Calculated properties

Crystal & Symmetry & Case & Functional & Remark & Electron work function [eV] & experiment \\
\hline
(010) CoNiGeSi surface & Pmc2_1 & 17.2 Å film & DFT-LDA & - & 4.7 & - \\
Ni2GeSi & P21/m & (001) surface, 11.3 Å film & GGA-PBEsol & - & 4.5 & - \\
(010) ordered W0.5Mo0.5Ge0.5Si1.5 surface & Amm2 & 6.8 Å film & r2SCAN+rVV10 & - & 4.4 & - \\
(010) ordered Co2Hf0.5Zr0.5Si2 surface & C2/m & 7.4 Å film & GGA-PBEsol & - & 4.6 & - \\
(110) bcc iron surface & Im-3m & 9.9 Å film & r²SCAN & - & 4.9 & work function 5.05 eV (bcc, single crystal, (110) face) \\
(010) NbMo surface & Cmmm & 4.6 Å film & GGA-PBE & - & 4.5 & - \\
MnP-type WP & Pnma & (001) surface, 12.5 Å film & GGA-PBEsol & - & 4.9 & - \\
gallium (Ga) & Cmce & (001) surface, 13.4 Å film & RPBE & - & 3.9 & Ga (Cmce): work function 4.35 eV (polycrystal, 273 K, photoemission) \\
Ge2Al2S5 & P-3m1 & nanosheet, 2 layers & rev-vdW-DF2 & - & 5.5 & - \\
titanium monosilicide (TiSi) & Cmmm & (100) surface, 5.4 Å film & DFT-LDA & - & 4.2 & - \\
GeSb2Se4 & R3m & sheet, 2 layers & rev-vdW-DF2 & doubtful & 5.8 & - \\
(10-10) epsilon-titanium monoxide surface & - & 7.1 Å film & DFT-LDA & - & 3.8 & TiO (phase not stated): work function 4.7 eV (photoemission spectroscopy) \\
NbNiAl2 & I-4m2 & (100) surface, 7.5 Å film & GGA-PBEsol & - & 4.1 & - \\
(11-20) α-molybdenum diboride surface & P6/mmm & 7.5 Å film & GGA-PBEsol & - & 5.3 & - \\
(010) Pt5NiSi3 surface & Amm2 & 11.3 Å film & GGA-PBEsol & - & 5.2 & - \\
(010) AgAl3 surface & C2/m & 7.4 Å film & GGA-PBE & - & 4.1 & - \\
titanium aluminide (TiAl) & P-6m2 & (11-20) surface, 7.2 Å film & GGA-PBE & - & 3.4 & - \\
(010) ordered Zr0.25Ti0.75N surface & C2/m & 7.7 Å film & GGA-PBE & - & 2.9 & - \\
lithium (Li) & - & (11-20) thin film, about 8 Å thick, with Sc for the outermost Li & r²SCAN & - & 3.2 & - \\
(100) ordered Sc0.8In0.2N surface & C2/m & 4.6 Å film & GGA-PBEsol & - & 3.7 & - \\
(110) Mn2CdSi surface & P4/mmm & 5.8 Å film & GGA-PBEsol & - & 4.4 & - \\
palladium (Pd) & - & (111) surface, 11.2 Å film & PW91 & - & 5.3 & work function 5.9 eV ((111) face) \\
(11-20) EuGe2-type calcium disilicide surface & - & 5.8 Å film & GGA-PBE & - & 4.2 & - \\
ordered PtGe0.5Si0.5 & - & (100) thin film, about 7 Å thick (on the ordered crystal's own axes) & GGA-PBE & - & 4.8 & - \\